Computed values

DFT (LDA) gives W2SSe2Te [No. 156] ((0001) biaxial strain, ε = -0.8%) a calculated electronic band gap of 0.8 eV.
mBEEF gives TaAu2Cu [No. 123] a V/N of 15 Å3/atom.
As measured, unstrained MoO3 (Pnma) has a volume of 12.68 Å³/atom (diffraction). rev-vdW-DF2 predicts that molybdenum trioxide [No. 63] (+2% [100] uniaxial strain) has a V/N of 13 Å3/atom.
hybrid DFT (HSE06) gives SbAlO3 [No. 160] an a of 5.383 angstrom, a lattice parameter c of 6.785 angstrom, a density of 5.756 g/cc and a mean nearest-neighbour distance of 1.886 angstrom.
DFT (r2SCAN) gives C40 vanadium disilicide (-1% [0001] uniaxial strain) an average transverse strain of 0.168 %.
AK13 predicts that tetragonal perovskite barium titanate has a median optical transition energy E_med of 6.282 eV.
DFT (r2SCAN) gives Ba2Ag2Pd2Sb3 [No. 119] a single-crystal elastic constant C33 of 100.2 GPa, a single-crystal elastic constant C44 of 24.05 GPa, a Poisson's ratio νH in the Hill approximation of 0.306, a polycrystalline longitudinal sound velocity of 3.581 km s⁻¹, a transverse elastic wave velocity in the polycrystal of 1.895 km s⁻¹ and a θD^el of 209.1 K.
DFT (PBEsol) gives Pb3CdS4 [No. 166] (in the Pb3CdSe4 lattice) a me* of 0.18 m_0.